DFT (PBE) gives Sm2Fe4NiB4 (C2/m) a lattice parameter a of 9.923 Å, a b lattice parameter of 4.925 Å, a c of 6.979 Å and a conventional unit-cell parameter β of 126.6 deg. DFT (PBEsol) gives Sr3SiS (P3m1) (at 4 GPa) a lattice parameter a of 4.685 Å, a c of 7.422 Å, a crystal density of 3.801 g cm⁻³, an average distance from each atom to its closest neighbor of 2.975 Å, a smallest first-neighbour distance of sulfur of 3.023 Å and a longest S–neighbour distance in the first coordination sphere of 3.026 Å. DFT (r2SCAN) predicts that the Li-Zn-Au-Sn compound LiZnAuSn (F-43m) (at 4.5 GPa) has a lattice parameter a of 6.425 Å, a crystal density of 9.715 g cm⁻³, an average distance from each atom to its closest neighbor of 2.782 Å, a smallest first-neighbour distance of tin of 2.782 Å, a longest Sn–neighbour distance in the first coordination sphere of 2.782 Å and a relative volume change of -4.961 %. DFT (PBE) predicts that potassium manganese phosphide (KMnP) (P4/nmm) (-1.5% biaxial strain in the (001) plane) (remark: not the ground state) has a lattice parameter a of 3.737 Å, a c of 10.79 Å, a crystal density of 2.756 g cm⁻³, an average distance from each atom to its closest neighbor of 2.602 Å, a smallest first-neighbour distance of manganese of 2.279 Å and a longest Mn–neighbour distance in the first coordination sphere of 2.279 Å. In experiments on unstrained KMnP (P4/nmm), a = 4.235 Å (powder, 12 K, neutron diffraction).